Ti2HfC3 [I4/mmm] | MACE-MPA-0 (machine-learned potential) | bulk modulus 244 GPa
β-HgS, keeping the CdS lattice | PET-OMat-S (machine-learned potential) | bulk modulus 58 GPa [measured: HgS (P3221): bulk modulus = 19.4 GPa (powder, high-pressure X-ray diffraction to 20 GPa)]
InAlO3 [R-3c] | DFT-PBEsol | bulk modulus 195 GPa
HfTaB2 [P4/mmm], keeping the HfTaC2 lattice | MACE-MPA-0 (machine-learned potential) | bulk modulus 358 GPa
InTe [R3m], keeping the InSe lattice | optB88-vdW | bulk modulus 60 GPa [measured: InTe (I4/mcm): bulk modulus = 28.7 GPa (high-pressure diffraction)]
Li2TaNbO6 [Pmm2] | SevenNet-l3i5 (machine-learned potential) | bulk modulus 117 GPa
TaMoW2 [F-43m] | SevenNet-0 (machine-learned potential) | bulk modulus 275 GPa
PtSi [Fm-3m] | DFT-PBE | bulk modulus 164 GPa
NaAgBr2 [P3m1] | PET-MAD-S 1.6 (machine-learned potential) | bulk modulus 31 GPa
Hg3SeTe2 [P3m1] | DFT-PBE | bulk modulus 36 GPa
Y2TaNbO8 [Immm] | MACE-MPA-0 (machine-learned potential) | bulk modulus 166 GPa
HfSSe [P3m1] | PBE+D3(BJ) | bulk modulus 38 GPa
In4Se3S [P3m1] | PBE+D3(BJ) | bulk modulus 27 GPa
SbBN2 [P-3m1] | rev-vdW-DF2 | bulk modulus 69 GPa
ZrGeO4 [I-4m2] | rigid-ion Morse (force field) (remark: doubtful: it relaxed to a cell whose proportions differ from the given one's by over 8%) | bulk modulus 217 GPa [measured: ZrGeO4 (I41/a): bulk modulus = 238 GPa (high-pressure angle-dispersive powder X-ray diffraction)]
Gd2O3 [P-4m2] | DFT-PBEsol | bulk modulus 112 GPa [measured: Gd2O3 (C-type cubic, Ia-3): bulk modulus = 134 GPa (B0' fixed at 4)]